[EAM (force field)] orthorhombic Fe3Co5 (Pmm2): K0 = 193 GPa
[DFT-PBE] tetragonal HfO2 (P42/nmc): enthalpy of formation = -3.41 eV per atom [experimental value: HfO2 (monoclinic, P21/c): formation enthalpy = -1144.7 kJ/mol (298 K)]
[MACE-MPA-0 (machine-learned potential)] orthorhombic Ni2AuAg (Pmm2) (remark: without LO-TO splitting): ω_max(Γ) = 206 cm^-1
[DFT-PBE] ThCr2Si2-type LaPd2As2, +1% biaxial strain in the (001) plane (remark: without LO-TO splitting): ω_max(Γ) = 230 cm^-1
[PBE+U] LiV6O15 (Cm): volume per atom = 12.8 Å^3/atom
[MACE-MPA-0 (machine-learned potential)] HfZr4O10 (R-3m): volume per atom = 11.3 Å^3/atom
[optB88-vdW] W2Mo2S5Se3, 2D slab, +2.4% uniaxial strain in its plane, at right angles to a shortest lattice vector: electron effective mass = 0.43 m_0
[DFT-PBEsol] orthorhombic ordered Hf0.5Ti0.5C (Cmmm): calculated band-gap energy = 0.00 eV
[DFT-PBEsol] monoclinic In5PAs2Sb2 (Cm), -2.4% biaxial strain in the (010) plane: strain energy Es = 10.68 meV per atom, average in-plane stress (tensile positive) = -2.382 GPa
[DFT (LDA)] monoclinic Sn2Ge2SeSTe2 (Pm), +1.5% biaxial strain in the (001) plane (remark: doubtful): strain energy Es = 2.012 meV per atom
[optB88-vdW] monoclinic Sc5In2N7 (C2/m): calculated band-gap energy = 0.73 eV
[MACE-MPA-0 (machine-learned potential)] hexagonal InAlO3 (P63/mmc), on the lattice of InGaO3: lowest ω_opt(Γ) (< 0 if imaginary) = 86.33 cm^-1
[DFT-PBE] orthorhombic HfWO4 (Pmn21): average DOS within approximately ±0.4 eV of the Fermi level = 0.355 states/eV per atom
[DFT (LDA)] orthorhombic ordered W0.75Mo0.25S2 (Pmm2), -3.6% biaxial strain in the (010) plane, other dimensions held: strain energy Es = 47.07 meV per atom, average in-plane stress (tensile positive) = -13.44 GPa
[PET-OMat-S (machine-learned potential)] monoclinic TiPt2NiSi4 (Pm): enthalpy of formation = -0.54 eV per atom
[DFT-PBEsol] anatase-type SnO2 (I41/amd) (remark: doubtful: the pseudopotential, basis or grid may have caused an error): volume per atom = 14.4 Å^3/atom [experimental value: SnO2 (P42/mnm): volume = 11.91 Å³/atom (diffraction)]
[PBE0] CsRbGe2Br6 (Pm), on the lattice of CsRbGe2I6: calculated minimum direct energy gap = 4.957 eV
[DFT-HSE06] rhombohedral ZnCdHfGeO6 (R3), +1.5% biaxial strain in the (0001) plane: calculated band-gap energy = 3.86 eV
[SevenNet-l3i5 (machine-learned potential)] tetragonal Pb3HfTi2O9 (P4/mmm): volume per atom = 13.2 Å^3/atom
[rev-vdW-DF2] 1T'-TaTe2: volume per atom = 26.4 Å^3/atom [experimental value: volume = 26.32 Å³/atom (diffraction)]
[DFT-PBEsol] LuScInN3 (Imm2): K0 = 190 GPa
[DFT-PBEsol] cubic Cs3AlF6, -1% uniaxial strain along [110]: strain energy Es = 0.113 meV per atom, uniaxial stress (+ tensile, − compressive) = -0.135 GPa
[MACE-MPA-0 (machine-learned potential)] Co3LaB (Pm-3m): volume per atom = 13.3 Å^3/atom
[PBE+D3] rhombohedral KBe2BO3F2 (R32), started as C2: enthalpy of formation = -2.89 eV per atom
[RPBE] cubic Pd (Fm-3m): average DOS within approximately ±0.2 eV of the Fermi level = 2.304 states/eV per atom, mean magnitude of the group velocity on the Fermi surface = 2.592 10⁵ m/s
[PET-OMat-S (machine-learned potential)] monoclinic CoFe (C2/m): volume per atom = 11.4 Å^3/atom [experimental value: CoFe (Pm-3m): volume = 11.66 Å³/atom (diffraction)]
[DFT-PBEsol] tetragonal H4Pb2CuO4Cl2 (P4mm), -1% biaxial strain in the (001) plane (remark: doubtful): largest on-site spin moment = 0.602 μB, strain energy Es = 1.144 meV per atom
[AM05] tetragonal La2Pd3IrSn4 (P4mm): calculated band-gap energy = 0.00 eV
[r2SCAN+rVV10] cubic Ba2ZrPbO6 (Fm-3m) (remark: doubtful): hole effective mass (harmonic mean over directions) = 1.268 m_0
[DFT-PBEsol] monoclinic Al2TaVO8 (Cm): calculated band-gap energy = 2.28 eV
[DFT-r2SCAN] orthorhombic Ti3Al5 (Pmmm), +2% uniaxial strain along [100]: average DOS within approximately ±0.2 eV of the Fermi level = 0.546 states/eV per atom
[DFT-PBEsol] orthorhombic MnVP2 (Pmn21), -1% uniaxial strain along [100]: longest V bond length in the first coordination shell = 2.382 angstrom, mean lateral strain ε_lat = 0.239 %